{"compound": "CuGaSe₂ (copper gallium selenide)", "space_group": "P6₃/mmc, hexagonal", "experiment": "CuGaSe2 (I-42d): highest zone-centre phonon = 257 cm⁻¹ (polarised infrared reflectivity)", "method": "DFT-PBEsol", "remark": "without LO-TO splitting", "highest-frequency Γ mode without LO–TO splitting [cm^-1]": 328}
{"compound": "infinite-layer CuO₂Sr", "space_group": "P4/mmm, tetragonal", "system": "-1.6% biaxial strain in the (001) plane", "experiment": "unstrained CuO2Sr (Cmcm): highest zone-centre phonon = 580 cm⁻¹ (single crystal, polarized far-infrared reflectivity fit)", "method": "optPBE-vdW", "remark": "without LO-TO splitting", "highest-frequency Γ mode without LO–TO splitting [cm^-1]": 539}